Computed values

| Formula | Symmetry | System | Functional | Remark | Result | experiment |
|---|---|---|---|---|---|---|
| ordered Cd₀.₇₅Hg₀.₂₅S₀.₅Te₀.₅ | P3m1, No. 156 | at 6 GPa | r2SCAN0 | - | calculated smallest direct gap 1.498 eV | - |
| ordered Hg₀.₅Mg₀.₅S | P3m1, No. 156 | - | DFT-r2SCAN | - | calculated smallest direct gap 1.049 eV | - |
| BF₂ | P2₁/c, No. 14 | - | TASK | - | calculated smallest direct gap 6.655 eV | - |
| InGaAlAs₃ | P3m1, No. 156 | [0001] axis strained uniaxially by -3% | DFT-HSE06 | - | calculated smallest direct gap 1.070 eV | - |
| MgSnN₂ | I4̄2d, No. 122 | [100] axis strained uniaxially by +1% | GLLB-SC | - | calculated smallest direct gap 2.401 eV | unstrained MgSnN2 (alloy, Fm-3m): band gap 2.3 eV |
| K₃F₂Br | Immm, No. 71 | [100] axis strained uniaxially by +3% | DFT-HSE06 | - | calculated smallest direct gap 5.816 eV; energy relative to the unstrained cell 1.456 meV/atom; uniaxial stress, positive in tension 0.591 GPa | - |
| SnWO₅ | Cm, No. 8 | - | DD-r2SCANH | - | calculated smallest direct gap 3.046 eV | - |
| ordered Ba₁.₅Sr₀.₅MgS₃ | Cm, No. 8 | - | DFT-HSE06 | - | calculated smallest direct gap 3.314 eV | - |
| CSi₅ | P2/m, No. 10 | - | revM11 | doubtful | calculated smallest direct gap 1.083 eV | - |
| Ge₂BiGaSe₅ | Cm, No. 8 | at the lattice parameters of Ge₂BiSbSe₅ | evGW0@r2SCAN | - | calculated smallest direct gap 1.194 eV | - |
| Ca3SnSe4 | P4/mmm | -2.4% biaxial strain in the (001) plane, other dimensions held | HSEsol | - | calculated smallest direct gap 0.348 eV | - |
| AsRhF6 | R-3 | - | DFT-PBEsol | - | calculated smallest direct gap 1.410 eV | - |
| NbPtGa | F4̄3m, No. 216 | [001] axis strained uniaxially by +2% | LDA (VWN) | - | calculated smallest direct gap 0.340 eV | - |
| K2NiF4-type Ba₂SnO₄ | - | under biaxial strain of +0.8% in the (001) plane | optB88-vdW | - | calculated smallest direct gap 2.477 eV | - |
| ordered Rb₀.₅Cs₀.₂₅K₀.₂₅AgS | C2/m, No. 12 | - | DFT-r2SCAN | - | calculated smallest direct gap 0.784 eV | - |
| LiCuAl₂S₄ | I4̄, No. 82 | - | r2SCAN+D4 | - | calculated smallest direct gap 2.723 eV | - |
| Mg₂SiO₄ | Cmc2₁, No. 36 | at 15 GPa | DFT-HSE06 | - | calculated smallest direct gap 7.581 eV | Mg2SiO4 (forsterite, Pnma) at ambient pressure: band gap 8.7 eV (300 K, normal-incidence specular reflectance) |
| ZrS₂ | P6₃mc, No. 186 | - | HSEsol | - | calculated smallest direct gap 2.363 eV | - |
| SiN₂ | Pa3̄, No. 205 | - | DFT-HSE06 | - | calculated smallest direct gap 7.349 eV | - |
| PbTiO₃ | P2₁/m, No. 11 | - | DFT-HSE06 | - | calculated smallest direct gap 4.079 eV | - |
| Be₂Cd₂ZnTe₅ | R3m, No. 160 | - | DFT-HSE06 | - | calculated smallest direct gap 2.166 eV | - |
| Mg₅ZnTe₆ | P3̄1m, No. 162 | [0001] axis strained uniaxially by -2% | HISS+SOC | - | calculated smallest direct gap 0.443 eV; energy relative to the unstrained cell 2.919 meV/atom; uniaxial stress, positive in tension -1.815 GPa | - |
| KAgPtF₆ | P312, No. 149 | - | r2SCAN-L | - | calculated smallest direct gap 2.131 eV | - |
| Tl2Au2Se3S | Amm2 | +2.4% uniaxial strain along [010], other dimensions held | HISS | doubtful | calculated smallest direct gap 1.503 eV | - |
| ordered MgSe₀.₇₅Te₀.₂₅ | R3m, No. 160 | - | DFT-HSE06 | - | calculated smallest direct gap 2.426 eV | - |
| GaAl₆BN₈ | F4̄3m, No. 216 | at 3 GPa | DFT-HSE06 | - | calculated smallest direct gap 4.503 eV | - |
| ordered Ga₀.₇₅Al₀.₂₅P | Amm2, No. 38 | - | DD-RSH-CAM | - | calculated smallest direct gap 2.350 eV | - |
| ordered AlP₀.₄As₀.₄Sb₀.₂ | R3m, No. 160 | - | rVV10 | - | calculated smallest direct gap 0.487 eV | - |
| ZnAlPO | Pca2₁, No. 29 | - | DFT-HSE06 | - | calculated smallest direct gap 2.378 eV | - |
| MgCd₂WO₆ | R3, No. 146 | under +1.5% shear between [0001] and [112̄0] | evGW0@r2SCAN | - | calculated smallest direct gap 4.076 eV | - |
| SrTiP₂O₈ | C2/m, No. 12 | - | DD-RSH-CAM | - | calculated smallest direct gap 6.659 eV | - |
| InAl₂BN₄ | P4̄2m, No. 111 | under biaxial strain of +2% in the (001) plane | HSE03 | - | calculated smallest direct gap 2.847 eV | - |